compound	symmetry	case	experimental value	method	remark	computed band gap [eV]
(11-20) GaIn4Se2Te3 surface	No. 166	8.4-Å-thick slab	-	HISS	-	0.00
(110) AuCsSeTe2 surface	No. 15	11.6-Å-thick slab	-	HSE06 hybrid DFT	-	0.94
RbGeF2Cl	P21/m	(010) surface, 15.0 Å film	-	r2SCAN-L	-	3.83
(100) AgBaBi surface	No. 129	5.0-Å-thick slab	-	HISS+SOC	-	0.17
Ca4As2BrI	R-3m	-	-	PBE0-1/3	-	3.46
(001) CuHfSi4Zr surface	No. 63	5.5-Å-thick slab	-	HISS	-	0.00
HfSe8TiV2	No. 12	-	-	HSE06+D3(BJ)	-	0.00
(100) B19 AuTi surface	-	18.4-Å-thick slab	-	HSE12s	-	0.00
(11-20) AlGa2InP4 surface	No. 156	9.8-Å-thick slab	-	BLYP+D3(BJ)	-	1.64
(010) Pu surface	No. 70	4.1-Å-thick slab	bulk Pu (γ, orthorhombic, Fddd): band gap = 0 eV (metallic, no gap)	HSE06 hybrid DFT	-	0.00
MgTe	-	(010)-oriented film, ~14 Å thick, outermost Te replaced by S	-	HSE06 hybrid DFT	-	2.68
AuRbS2Se	No. 15	-	-	rev-vdW-DF2	-	1.65
Janus SSeSn	-	2D slab, layer number N = 1	SSeSn (alloy, P-3m1): band gap = 1.59 eV (nanostructure, diffuse reflectance)	HSE06@PBE	-	1.70
(11-20) Cd3MgSeTe3 surface	No. 156	6.8-Å-thick slab	-	r2SCAN meta-GGA	-	2.32
(110) Pd4VW surface	No. 123	7.7-Å-thick slab	-	DFT (PBEsol)	-	0.00
Cs2IrCl4Br2	I4/mmm	(100) surface, 7.4 Å film	-	HSE12	doubtful: the cells may be in different spin or electronic states, so their differences needn't come from the stated change	1.78
SrInN	P4/nmm	(100) surface, 5.8 Å film	-	r2SCAN meta-GGA	doubtful: the gap is so narrow that the bands may be crossed or inverted	0.13
(111) AlW surface	No. 227	10.8-Å-thick slab	-	r2SCAN+rVV10	-	0.00
(110) LaSb surface	No. 123	8.8-Å-thick slab	bulk LaSb (NaCl type, Fm-3m): band gap = 0 eV (a metal, no gap)	DFT (PBEsol)	-	0.00
(110) Cu2GaZr surface	No. 225	4.3-Å-thick slab	-	HSE06 hybrid DFT	-	0.00
AuInTe3Zr	-	(010)-oriented film, roughly 8 angstroms thick, using the ordered phase's crystallographic axes, outermost indium atoms replaced by thallium	-	r2SCAN meta-GGA	-	0.00
Br3K	No. 2	-	-	HSE06 hybrid DFT	-	2.22
(100) As2SrZn2 surface	No. 139	8.0-Å-thick slab	-	HSE06 hybrid DFT	-	0.64
CoNi4	No. 166	-	-	DFT (PBEsol)	-	0.00
(010) Ca2Ni surface	No. 62	7.9-Å-thick slab	-	r2SCAN meta-GGA	-	0.00
SrCa2In2Ge	Cmcm	(010) surface, 17.5 Å film	-	HISS	-	0.00
(110) AuCa2Ga surface	No. 225	7.6-Å-thick slab	-	HSE06 hybrid DFT	-	0.00
(0001) BaMo3Te3 surface	No. 176	6.8-Å-thick slab	-	HSE06 hybrid DFT	doubtful	0.24
Cu3IrRh3	No. 176	-	-	DFT (PBEsol)	-	0.00
YScIn2N4	I-4m2	(100) surface, 9.4 Å film	-	N12-SX	-	1.80
(010) Ni2Sc2Si surface	No. 15	5.0-Å-thick slab	-	HSE06 hybrid DFT	-	0.00
Ta3NbAs4Se4	C2	-	-	DFT (PBEsol)	-	0.00